We ran WC on GaSi₂ in P3̄m1 and found that its V/N is 16.0 Å³ per atom.
When HfZrNb2O8 in P2/m (+3% uniaxial strain along [010], other dimensions held) is calculated with DFT-PBE, the total energy per atom referenced to zero strain is 9.618 meV/atom and the σ (uniaxial, tension positive) is 10.08 GPa.
We ran HSE06@PBE on Ga₂AlBN₄ in Pm (-1% (001) biaxial strain) and found that its theoretical band gap Eg is 3.70 eV.
We ran DFT (r2SCAN) on K₂PdCl₄ in P4/mmm (+3.6% (100) biaxial strain) and found that its c is 4.224 angstrom, its density is 2.516 g/cm3, its average nearest-neighbor distance is 2.599 angstrom, its minimum first-shell distance around K is 3.267 angstrom, its d_max from K to its first coordination shell is 3.331 angstrom and its (100) out-of-plane strain is -1.279 %. Measurements on unstrained K2PdCl4 (P4/mmm) find a = 7.026, c = 4.08 Å (diffraction) and a density of 2.67 g/cm³ (flotation).
We ran DFT (r2SCAN) on Ge₂Si₃ in C2/m and found that its V/N is 21.1 Å³ per atom.
When AgAu₃Se₂ in R3̄m is calculated with DFT-PBEsol (remark: without LO-TO splitting), the ω_max(Γ) is 158 cm⁻¹.
We ran DFT (LDA) on Li3In in Fm-3m and found that its electronic density of states near the Fermi level (within about 0.2 eV) is 0.377 states/eV per atom, its mean Fermi speed is 8.734 10⁵ m/s, its GH is 20.40 GPa, its VRH Young's modulus is 50.51 GPa, its C11 is 44.16 GPa and its C12 is 26.06 GPa.
When SrAl₂ZrO₆ in R32 (at p = 4 GPa) is calculated with DFT-PBEsol, the (V − V0)/V0 is -2.033 %.
We ran DFT (r2SCAN) on Mo2WN3 in P-6m2 and found that its V/N is 10.1 Å³ per atom.
When Cd₂Bi₂Te₅ in P3̄m1 (+1.5% [11̄00] uniaxial strain) is calculated with LDA (VWN) (remark: doubtful), the electronic density of states near the Fermi level (within about 0.2 eV) is 0.094 states/eV per atom.
We ran rev-vdW-DF2 on GeBiSbS4 in R3m and found that its V/N is 23.9 Å³ per atom.
We ran PBE0@PBE on Ga₃SbAs₂ in Imm2 and found that its theoretical minimum direct energy gap is 1.332 eV.